DFT results

Calculations on Cs2MnTe2 (Ibam) with r²SCAN yield a magnetic moment of 0.00 μB/atom.

With r2SCAN+rVV10, we obtain for Ba8P5Br (I-4) a lattice thermal conductivity in its best direction at 300 K by the Boltzmann equation in r2SCAN of 1.23 W/(m K).

Calculations on Li2CdO2 (P-3m1) with r²SCAN yield a lattice thermal conductivity along a at 300 K by the Boltzmann equation in r2SCAN of 7.16 W/(m K), a lattice thermal conductivity along b at 300 K by the Boltzmann equation in r2SCAN of 7.16 W/(m K), a lattice thermal conductivity along c at 300 K by the Boltzmann equation in r2SCAN of 5.46 W/(m K), a free path beyond which half of the heat is carried at 300 K by the Boltzmann equation in r2SCAN of 32.5 nm, a mean lattice thermal conductivity with one isotope of each element at 300 K by the Boltzmann equation in r2SCAN of 6.68 W/(m K) and a share of the heat-carrying phonons' scattering that is by four-phonon collisions at 300 K by the Boltzmann equation in r2SCAN of 7.1 %.

With r2SCAN, for the best-conducting or the mean polarisation, we obtain for Nb4FeSi (P4/mcc) (remark: above a zero of ε1 at 0.55 eV that is too damped to count) an energy of the lowest plasmon for the best-conducting or the mean polarisation of 21.05 eV.

With a calculation of effective masses (r2SCAN on HSE06's structure, without spin-orbit coupling), we obtain for rutile GeO2 (P42/mnm) a distance from the electrons' edge to the other spin's of 0.00 eV, an electrons' distance to the next band at their edge of 4.14 eV, a holes' least distance to the next band, among the states near their edge of 0.72 eV, a hole mass in the lightest direction of 1.22 mₑ, a hole mass in the heaviest direction of 1.90 mₑ and a distance from the holes' edge to the other spin's of 0.00 eV.

With r²SCAN, we obtain for ZnInAlSe4 (I-4) a density of 4.77 g/cm³, an energy above competing phases of -2 meV/atom and a cohesive energy of 3.39 eV/atom.

With Boltzmann equation in r2SCAN, with S's mass set to 91, we obtain for Zr3AuS (Cmcm) (temperature: 300, mass of: S, mass: 91.0) (remark: without scattering by electrons; metallic, and in good metals electrons carry most of the heat; the lattice part leaves out scattering by electrons, so may be too high) a lattice thermal conductivity along b at 300 K by the Boltzmann equation in r2SCAN, with one element's mass changed of 1.93 W/(m K) and a lattice thermal conductivity along c at 300 K by the Boltzmann equation in r2SCAN, with one element's mass changed of 4.51 W/(m K).

Calculations on YNiSb (F-43m) with r2SCAN+rVV10 yield a density of 7.13 g/cm³, an energy above competing phases of -60 meV/atom and a cohesive energy of 5.01 eV/atom.

With AMSET without the carriers' screening of phonons (r2SCAN's bands fitted to HSE06's, with spin-orbit coupling), we obtain for BaCu2O2 (I4_1/amd) a share of polar phonons in the pure crystal's scattering of holes at 300 K of 99 %, a ratio of the best axis's peak power factor with holes at 300 K by AMSET to the worst axis's at that doping of 5.6, a peak power factor with holes at 300 K by AMSET along the best axis of 2.5 μW/(cm K²), a conductivity with 10¹⁹ holes per cm³ at 300 K by AMSET of 4 S/cm and a mobility with 10¹⁹ holes per cm³ at 300 K by AMSET of 3 cm²/(V s).

Calculations on CaCu5-type YFe5 (P6/mmm) with r²SCAN yield a volume of 14.9 Å³/atom. Experiment gives it a volume of 13.90 Å³/atom (diffraction).

With r2SCANh, we obtain for SmSbO4 (P2_1/c) (remark: 4f levels left out) a calculated least direct gap of 4.25 eV.

Calculations on VMo3 (Fm-3m) with phonons alone in r2SCAN, at 300 K yield a mean free path of electrons at 300 K in r2SCAN, with any correction for spin-orbit coupling of 16.2 nm and a phonon-limited resistivity at 300 K in r2SCAN, with any correction for spin-orbit coupling of 4.89 μΩ cm.